Simulation summary

Compound	Symmetry	Case	Method	Average volume per atom [Å3/atom]	experimental value
HgAl2Po4	I-4	+3% biaxial strain in the (001) plane	PET-MAD-S 1.6+D3(BJ) (machine-learned potential)	35.5	-
TiAg3	P4/nmm, #129	-	r2SCAN	17.2	-
Ru3WGe4	R3, #146	-	PET-OMat-S (machine-learned potential)	15.0	-
Cd6Se5Te	C2/m, #12	at a pressure of 2 GPa	SevenNet-0 (machine-learned potential)	23.9	-
In4AgAl3	P4/mmm, #123	-	r2SCAN+SOC	20.9	-
Ag2Te2S	C2/m, #12	-	PET-OMat-S (machine-learned potential)	27.9	-
MgZnTe2	Pmn2_1, #31	uniaxial [100] strain of +1%	PBEsol	30.6	-
PdSn3P4	Amm2, #38	-	r2SCAN	24.3	-
Ba3SrCu4O8	Cm	-	r2SCAN	16.0	-
Cu3Al2GaSe6	C2, #5	-	PET-OMat-S+D3(BJ) (machine-learned potential)	20.1	-
TlSe-type InGaSe2	-	+1.2% (001) biaxial strain	HSE06	26.8	-
SbTeSe3	P2_1/m, #11	at a pressure of 6 GPa	r2SCAN	25.0	-
Mg3Cu3P4	P-43m, #215	-	PBEsol	17.6	-
Y2TaNbSi2	P-4m2	-	PBEsol	20.1	-
Ti3MoCu4	R-3m, #166	-	PBEsol	13.8	-
GeBi6Te10	R-3m, #166	-2.4% (0001) biaxial strain	r2SCAN+D3(BJ)	33.1	-
Cu2ZnSnS4	I-4	at 4 GPa	MACE-MPA-0 (machine-learned potential)	19.3	Cu2ZnSnS4 (I-4) at ambient pressure: volume 20.02 Å³/atom (293 K, diffraction)
Cs6OSe2	P-3m1, #164	-	mBEEF	40.7	-
GeSnSeTe	P6_3mc, #186	-	rev-vdW-DF2	34.2	-
Sc8AsP3Se4	R-3m	-	r2SCAN	19.8	-
TiRh4Zn2Ge	P4/mmm, #123	+2% (001) biaxial strain	PET-MAD-S 1.6 (machine-learned potential)	14.0	-
Al3B2Sb5	I-4m2	-3% biaxial strain in the (001) plane	r2SCAN	23.8	-
hafnium(IV) telluride	P6_3/mmc, #194	-	LDA	28.4	-
CH4P2S	P21212	at 0.5 GPa	LDA	12.3	-